Crystal & Symmetry & Method & Remark & Top optical phonon [cm-1] & experimental value \\
\hline
K2SbO2(PO4) & Pnma & r²SCAN & without LO-TO splitting & 1212 & - \\
MgGa2Se2S2 & R-3m & r²SCAN+rVV10 & without LO-TO splitting & 461 & - \\
ordered CuIn0.5Ga0.5S2 & I-4 & r²SCANh & without LO-TO splitting & 347 & - \\
SrZnO2 & Pnma & r²SCAN & without LO-TO splitting & 645 & - \\
CaAl2O4-II & - & r²SCANh & without LO-TO splitting & 903 & - \\
ordered Cd0.5Zn0.5GeP2 & I-4 & r²SCANh & without LO-TO splitting & 400 & - \\
cesium telluride Cs2Te2 & Pbam & HSEsol & without LO-TO splitting & 184 & - \\
foordite (SnNb2O6) & - & r²SCANh & without LO-TO splitting & 913 & - \\
strontium molybdenum oxide Sr7Mo4O19 & C2/m & r²SCANh & without LO-TO splitting & 867 & - \\
Ag2MgSiS4 & Pc & r²SCAN+rVV10 & without LO-TO splitting & 525 & - \\
calcium gallium oxide Ca2Ga6O11 & Pnnm & PBE0 & without LO-TO splitting & 835 & - \\
ordered Cd0.25Zn0.75O & P3m1 & r²SCANh & without LO-TO splitting & 592 & - \\
scandium niobium oxide ScNb2O6 & P2_1/c & PBEsol+U & without LO-TO splitting & 757 & - \\
Bi3AlO6 & Cmc21 & r²SCANh & without LO-TO splitting & 767 & - \\
scandium vanadium oxide Sc4V2O9 & P-3c1 & r²SCAN+U & without LO-TO splitting & 700 & - \\
La4Au2O9 & Pbcn & r²SCAN & without LO-TO splitting & 637 & - \\
lutetium copper oxide LuCuO2 & R-3m & r²SCANh & without LO-TO splitting & 697 & - \\
ZnSn(BO3)2 & R-3 & r²SCANh & without LO-TO splitting & 1258 & - \\
Cd(OH)Cl & P-3m1 & r²SCAN+D4 & without LO-TO splitting & 3761 & - \\
ν-DyBO3 & P-1 & r²SCAN0 & without LO-TO splitting & 1409 & - \\
chalcopyrite BeSiSb2 & I-42d & HSEsol & without LO-TO splitting & 523 & - \\
Li3Zn2SbO6 & C2/m & HSE06 & without LO-TO splitting & 653 & - \\
rutile TiO2 & P42/mnm & r²SCAN & without LO-TO splitting & 812 & highest zone-centre phonon = 826 cm⁻¹ (rutile, Raman) \\
BiScTe3 & R3m & r²SCAN+rVV10 & without LO-TO splitting & 234 & - \\